Calculated properties

Compound; Symmetry; System; Functional; Formation energy [eV per atom]; lab value
FeB-type titanium monosilicide; -; -; r2SCAN meta-GGA; -0.8; formation enthalpy -0.752 eV/atom (direct reaction calorimetry)
Li2PbF4; I422; -; r2SCAN meta-GGA; -2.8; -
Ac₂CCl₂; R3̄m, no. 166; -; r2SCAN+D4; -1.6; -
Ca₂GaSi₃; P3m1, no. 156; -; r2SCAN meta-GGA; -0.4; -
BaPb2BrF5; P4/mmm; -; r2SCAN+rVV10; -2.9; -
YCr2Si2C; P4/mmm; -; r2SCAN meta-GGA; -0.5; -
Ca₃C₂H₂(CN₂); Cm, no. 8; -; r2SCAN+rVV10; -0.7; -
I₂NZr₂; P3̄m1, no. 164; -; r2SCAN+rVV10; -1.3; -
Sb2Po2Te; P-3m1; -; r2SCAN+rVV10; -0.1; -
F₅H₄NO; C2, no. 5; -; r2SCAN meta-GGA; -1.3; -
Al₂Si₄Sr₃; P3̄m1, no. 164; -; DFT (PBE); -0.4; -
CRh₆Sc₂; Fm3̄m, no. 225; -; r2SCAN+rVV10; -0.7; -
α-lithium hexafluorovanadate(III); -; -; r2SCAN+U; -3.2; -
HfRu₂Si₂; I4/mmm, no. 139; -; r2SCAN meta-GGA; -0.8; -
I-copper tungsten selenide; -; -; rev-vdW-DF2; -0.3; -
O₁₉Sr₇W₄; C2/m, no. 12; no spin; r2SCAN meta-GGA; -3.0; -